| crystal | symmetry | case | functional | remark | result | expt. |
|---|---|---|---|---|---|---|
| La$_{2}$Ag$_{3}$Ni$_{3}$Al$_{4}$ | Amm2, orthorhombic | - | GGA-PBEsol | doubtful: it includes the strain energy of another functional's geometry | formation energy -0.38 eV/atom | - |
| Ta2MoVC4 | R-3m | +0.5% biaxial strain in the (0001) plane | PET-OMAD-S (machine-learned potential) | - | volume per atom 10.3 Å3/atom | - |
| PdNi$_{2}$Si$_{3}$ | P4mm, tetragonal | - | GGA-PBE | doubtful: it includes the strain energy of another functional's geometry | formation energy -0.40 eV/atom | - |
| In$_{3}$GaAs$_{4}$ | Pmmm, orthorhombic | at 3 GPa | r²SCAN | - | D(E) averaged from about 0.2 eV below to about 0.2 eV above E$_{F}$ 0.377 states/eV per atom | - |
| Ta$_{2}$NbN$_{3}$ | P$\bar{6}$2m, hexagonal | -1.5% biaxial strain in the (0001) plane, other dimensions held | GGA-PBEsol | - | D(E) averaged from about 0.4 eV below to about 0.4 eV above E$_{F}$ 0.076 states/eV per atom; energy relative to the unstrained structure 13.52 meV/atom; average in-plane stress (σ$_{xx}$ + σ$_{yy}$)/2 (tensile > 0) -14.12 GPa | - |
| CaCd$_{2}$P$_{2}$ | P$\bar{3}$m1, trigonal | - | r²SCAN | - | m$_{e}$* 0.16 m0 | - |
| NbSeS | P-3m1 | on the lattice of MoSeS | r2SCAN+D3(BJ) | - | average nearest-neighbor distance 2.501 Å; average nearest-neighbor distance at the 6-coordinate Nb site 2.501 Å | - |
| Cd$_{3}$SeTe$_{2}$ | P3m1, trigonal | - | r²SCAN | - | volume per atom 33.1 Å3/atom | - |
| PbZnS$_{2}$ | P3m1, trigonal | - | PET-OMat-S (machine-learned potential) | - | minimum optical phonon frequency ω$_{min}$ at the Γ point (imaginary modes negative) 31.64 cm⁻¹ | - |
| HfSSe | P3m1 | - | optB88-vdW | - | minimum optical phonon frequency ω$_{min}$ at the Γ point (imaginary modes negative) 105.9 cm⁻¹ | - |
| Bi$_{2}$Ga$_{2}$AlN$_{5}$ | I$\bar{4}$m2, tetragonal | - | GGA-PBEsol | - | formation energy 0.00 eV/atom | - |
| VZr$_{3}$SSe$_{7}$ | P3m1, trigonal | - | PBE+D3(BJ) | - | mass per unit volume 5.582 g/cm^3; average nearest-neighbor distance 2.617 Å; cell length a 3.645 Å; unit-cell parameter c 23.51 Å; average nearest-neighbor distance at the 6-coordinate V site 2.540 Å | - |
| As3Sb | Pm | - | GGA-PBEsol | - | cell length a 4.157 Å; unit-cell edge length b 3.922 Å; unit-cell parameter c 5.734 Å; mass per unit volume 6.177 g/cm^3; average nearest-neighbor distance 2.576 Å; angle β between the conventional lattice vectors a and c 94.97 ° | - |
| Be$_{3}$TlPBi$_{2}$ | P$\bar{6}$m2, hexagonal | - | GGA-PBE | - | D(E) averaged from about 0.2 eV below to about 0.2 eV above E$_{F}$ 0.361 states/eV per atom | - |
| Sr2RuSnO6 | #87 | - | GGA-PBEsol | - | volume per atom 12.7 Å3/atom | - |
| NiSnSb$_{2}$ | R3m, rhombohedral | - | LAK | doubtful: it includes the strain energy of another functional's geometry | formation energy 0.17 eV/atom | - |
| T1-phase sodium metaniobate | - | -4.5% biaxial strain in the (001) plane | GGA-PBEsol | - | volume per atom 11.0 Å3/atom | unstrained NaNbO3 (Pbcm): volume = 11.92 Å³/atom (diffraction) |
| Zr$_{4}$Ge$_{3}$Sn | P3m1, trigonal | +2.4% biaxial strain in the (0001) plane | GGA-PBEsol | - | lattice strain Δd/d$_{0}$ of the (0001) planes -1.938 % | - |
| FePtNi$_{2}$ | Pmm2, orthorhombic | - | SevenNet-0 (machine-learned potential) | without LO-TO splitting | top zone-centre optical mode 232 cm⁻¹ | - |
| AgCrSSe | R3m, rhombohedral | - | GGA-PBEsol | - | volume per atom 18.9 Å3/atom | - |
| CoAgCu$_{3}$ | I4mm, tetragonal | +1.6% biaxial strain in the (001) plane | GGA-PBEsol | - | cell length a 2.650 Å; unit-cell parameter c 17.59 Å; mass per unit volume 9.608 g/cm^3; average nearest-neighbor distance 2.512 Å; shortest Ag–neighbor distance in the first coordination shell 2.650 Å; longest Ag bond length in the first coordination shell 2.715 Å | - |
| Mn$_{3}$Al | I4/mmm, tetragonal | - | GGA-PBE | - | volume per atom 12.6 Å3/atom | - |
| SiO2 | P1 | -3.6% biaxial strain in the (001) plane, other dimensions held | GLLB-SC | - | theoretical minimum direct band gap 10.31 eV | unstrained SiO2 (P42/mnm): optical gap = 8.75 eV (single crystal, 290 K, optical absorption threshold) |
| Mg$_{4}$As$_{2}$S | P$\bar{6}$m2, hexagonal | P-6m2 order with 50% unlike pairs | r²SCAN | doubtful: it includes the strain energy of another functional's geometry | formation energy -0.70 eV/atom | - |
| Ca$_{3}$ZnS$_{4}$ | Pm$\bar{3}$m, cubic | - | GGA-PBEsol | - | formation energy -1.70 eV/atom | - |
| Co3Al2GeO8 | Imm2 | -1.5% uniaxial strain along [100] | GGA-PBEsol | - | net magnetic moment μ 0.10 μB per atom | - |
| ThCr2Si2-type BaPd$_{2}$As$_{2}$ | I4/mmm, tetragonal | on the lattice of BaNi2As2 | GGA-PBE | - | average nearest-neighbor distance 2.670 Å; average nearest-neighbor distance at the 4-coordinate Pd site 2.506 Å | - |
| Hf$_{6}$AlC$_{7}$ | R$\bar{3}$m, rhombohedral | - | SevenNet-0 (machine-learned potential) | - | volume per atom 12.2 Å3/atom | - |
| NiCu2 | Fm-3m | - | GGA-PBEsol | - | mass per unit volume 7.886 g/cm^3; average nearest-neighbor distance 2.333 Å; cell length a 5.389 Å; average nearest-neighbor distance at the 4-coordinate Cu site 2.333 Å | - |
| molybdenum monophosphide (MoP) | P$\bar{6}$m2, hexagonal | at 5 GPa | GGA-PBE | - | volume per atom 14.2 Å3/atom | MoP (P-6m2) at ambient pressure: volume = 14.35 Å³/atom (diffraction) |
| tetragonal PbTiO3 | P4mm | +0.5% biaxial strain in the (001) plane | GGA-PBEsol | - | theoretical minimum direct band gap 2.083 eV | - |
| Hf$_{6}$TaNbC$_{8}$ | C2/m, monoclinic | - | r²SCAN | - | cell length a 21.30 Å; unit-cell edge length b 3.245 Å; unit-cell parameter c 5.619 Å; mass per unit volume 12.37 g/cm^3; average nearest-neighbor distance 2.282 Å; angle β between the conventional lattice vectors a and c 95.05 ° | - |